Computed values

- tetragonal Tl$_2$MnF$_6$ (P4$_2$/mnm, #136): PBE+U volume 17 Å³ per atom
- monoclinic SnSiO$_4$ (P2, #3), 3 GPa: PBEsol volume 13 Å³ per atom
- monoclinic Zr$_3$MoC$_4$ (C2/m, #12), +3% [001] uniaxial strain: MACE-MPA-0 (machine-learned potential) volume 13 Å³ per atom
- trigonal WTiSe$_3$Te (P3m1, #156): PBE+D3(BJ) volume 21 Å³ per atom
- BaSnO3 (I4/m): rigid-ion Morse (force field) volume 17 Å³ per atom [observed: BaSnO3 (Pm-3m): volume 13.87 Å³/atom (diffraction)]
- orthorhombic CoNiSi$_2$ (Pmc2$_1$, #26), 9 GPa: PBE volume 11 Å³ per atom
- triclinic Li$_2$ZnTiH$_8$ (P$\bar{1}$, #2): PBEsol volume 8 Å³ per atom
- orthorhombic InGaAsSb (Pmm2, #25), +2.4% [100] uniaxial strain: PET-OMAD-S (machine-learned potential) volume 29 Å³ per atom